DFT results

Ge8SiC (Imm2), -1.2% biaxial strain in the (001) plane by vdW-DF-C09 → volume 20.5 Å³/atom
LiAgF2 (P63/mmc) by r2SCAN+D4 → volume 10.8 Å³/atom
scandium indium aluminum nitride (Sc2InAl3N6) (Pm, No. 6) by SOGGA → volume 9.9 Å³/atom
titanium vanadium niobium nitride (TiVNb2N2) (Imm2, No. 44) by PBEsol → volume 12.5 Å³/atom
calcium magnesium nitride (Ca2MgN2) (C2/m, No. 12) by r2SCAN → volume 17.4 Å³/atom
ordered Cd0.5Zn0.5Se (R3m, No. 160), biaxially strained by +1% in the (0001) plane by r2SCAN → volume 26.0 Å³/atom
gold rhodium sulfide (AuRhS2) (R-3m, No. 166) by SevenNet-l3i5 (machine-learned potential) → volume 19.6 Å³/atom
Nb-Ti-Mo compound NbTiMo2 (F-43m, No. 216) by LAK → volume 17.1 Å³/atom
Nb-Ir compound Nb3Ir5 (Amm2, No. 38) by MACE-MPA-0 (machine-learned potential) → volume 15.6 Å³/atom
In2Ga2Sb3As (P3m1, No. 156) by HSE03 → volume 30.6 Å³/atom
nickel sulfide (Ni3S) (Cmcm, No. 63) by HSE06 (remark: doubtful: it relaxed to a cell whose proportions differ from the given one's by over 8%) → volume 11.7 Å³/atom
W-Ta-Al compound W2TaAl (P42/mmc, No. 131) by r2SCAN → volume 15.9 Å³/atom
Ca-Ag-Bi compound CaAgBi (F-43m, No. 216) by r2SCAN → volume 27.8 Å³/atom
Ca2GeSe3 (P-3m1, No. 164) by HSE06 → volume 25.1 Å³/atom
GaAlB2P4 (Amm2, No. 38), biaxially strained by -1% in the (001) plane by vdW-DF2 → volume 16.5 Å³/atom
MnCoAl (P4/nmm) by PBEsol → volume 11.2 Å³/atom
Ti2N (R-3m) by PET-OMAD-S (machine-learned potential) → volume 12.1 Å³/atom [experiment: Ti2N (I41/amd): volume = 12.58 Å³/atom (diffraction)]
magnesium zinc oxide (Mg2ZnO3) (Immm, No. 71) by HSE06 → volume 9.5 Å³/atom
NaHgSbTe4 (I-4, No. 82) by HSE12s → volume 41.1 Å³/atom
ordered MgSe0.75S0.25 (Pm-3m, No. 221) by LDA → volume 19.4 Å³/atom
Nb-Pt compound NbPt (Amm2, No. 38), uniaxial strain ε = +0.5% along [001] by SCAN+rVV10 → volume 16.2 Å³/atom
cesium gallium selenide (CsGaSe2) (C2, No. 5) by LDA (remark: doubtful) → volume 34.3 Å³/atom
potassium gold sulfide (K3AuS2) (R-3c, No. 167) by PBEsol → volume 30.9 Å³/atom
Sn2Ge3C (P3m1) by MACE-MPA-0 (machine-learned potential) → volume 22.7 Å³/atom
In6P2As3Sb (P3m1, No. 156) by PBEsol → volume 28.2 Å³/atom
Ca2SrSn2O7 (I4/mmm) by r2SCAN+D3(BJ) → volume 13.4 Å³/atom
TiPtCu2 (P4/mmm) by SCAN → volume 13.4 Å³/atom
Hf2SSe2Te (P3m1, No. 156), uniaxial strain ε = -0.75% along [11-20] by r2SCAN+D3(BJ) → volume 25.7 Å³/atom
BeCu2GeS4 (I-42m) by r2SCAN+rVV10 → volume 17.0 Å³/atom
InAlB2P4 (Pmm2) by r2SCAN → volume 16.8 Å³/atom
ordered Cs1.5Rb0.5S (P-4m2, No. 115) by r2SCAN → volume 43.8 Å³/atom
SrNiRuGe2 (I-4m2) by rMS-RPBEl → volume 18.6 Å³/atom